Calculated properties

## AlSiP (P3m1), -1.5% uniaxial strain along [0001]
DFT-HSE06 results
calculated lowest direct bandgap: 2.595 eV

## Zn4SeS2Te (Cm), ε_[100] = +2.4%, uniaxial
DFT-PBEsol results
E(ε) − E(0): 3.068 meV/atom
uniaxial stress (tension positive): 1.874 GPa

## Hf4RuAlC2 (P-6m2)
PET-OMat-S (machine-learned potential) results
stiffness matrix element C44: 69.52 GPa
VRH Poisson's ratio: 0.268
polycrystalline P-wave velocity: 4.842 km/s
v_t (polycrystal): 2.724 km/s
Debye temperature derived from elastic moduli: 358.1 K

## HfTiBS (R3m)
MACE-MPA-0 (machine-learned potential) results
bulk modulus: 146 GPa

## BaLa2Ca3 (P4/mmm)
r2SCAN+SOC results
DOS within ~0.4 eV of E_F: 1.377 states/eV per atom

## AgInTe2 (I-42m)
PET-MAD-S 1.6+D3(BJ) (machine-learned potential) results
stiffness matrix element C44: 0.49 GPa
highest Γ-point phonon frequency of the simulation cell: 212.3 1/cm
VRH Poisson's ratio: 0.377

## Ta2CrRu (Fm-3m)
GAM results
heat of formation: -0.24 eV atom⁻¹

## PtAg5 (Cmmm)
DFT-PBEsol results
heat of formation: 0.00 eV atom⁻¹

## In2TeSe (Cm), ε_[010] = +3%, uniaxial
HSE06+D3 results
lowest optical phonon frequency at Γ (imaginary shown as negative): 59.99 1/cm

## Sc2HfAlN (P4/mmm)
DFT-r2SCAN results
atomic volume: 16.9 Å3/atom

## emplectite (CuBiS2), ε_[001] = -0.8%, uniaxial
PET-OMat-S+D3(BJ) (machine-learned potential) results
atomic volume: 21.2 Å3/atom
lab value: unstrained CuBiS2 (Pnma): volume = 21.85 Å³/atom (diffraction)

## SrLaAu2P2 (P-3m1)
DFT-HSE06 results
lowest optical phonon frequency at Γ (imaginary shown as negative): 66.19 1/cm

## KCN (Pmmn), +2.25% shear strain between [001] and [100]
HLE17 results
calculated lowest direct bandgap: 6.585 eV

## LaAuO3 (Ama2)
MACE-MPA-0 (machine-learned potential) results
heat of formation: -2.05 eV atom⁻¹

## SrYCuSe3 (Cmcm)
DFT-HSE06 results
lowest optical phonon frequency at Γ (imaginary shown as negative): 47.10 1/cm

## PbGeO4 (I4_1md), fixed SnGeO4 cell
DFT-HSE06 results
calculated lowest direct bandgap: 2.392 eV

## Sr2Li2CoO2S2 (I4/mmm), -0.75% uniaxial strain along [001]
DFT-PBEsol results
DOS within ~0.2 eV of E_F: 0.310 states/eV per atom
near-E_F spin polarization: -71.50 %
maximum spin magnetic moment on a single atom: 1.646 μ_B
E(ε) − E(0): 0.309 meV/atom
uniaxial stress (tension positive): -0.607 GPa

## PbCu2SiSe2Te2 (C2)
DFT-r2SCAN results
atomic volume: 26.0 Å3/atom

## HgZn4SeTe4 (Cm), +1.5% biaxial (001) strain at constant perpendicular cell length
DSH results
calculated band gap: 1.52 eV

## Sn4Ge7Si (P3m1), -3% biaxial strain in the (0001) plane
DFT-r2SCAN results
lattice strain perpendicular to the (0001) planes: 1.325 %

## ScZrN2 (R-3m)
DFT-HSE06 results
atomic volume: 11.6 Å3/atom

## BaRhIrSn2 (I-4m2)
DFT-r2SCAN results
resistivity ρ at 300 K: 25.7 μΩ·cm

## Hf8Rh2AgAu (I4/mmm), (110) in-plane biaxial strain of -3%
PET-MAD-S 1.6 (machine-learned potential) results
E(ε) − E(0): 15.51 meV/atom
average in-plane stress (tensile positive): -4.295 GPa

## In3AlGaSb5 (Cm)
DFT-r2SCAN results
electron effective mass m*: 0.03 mₑ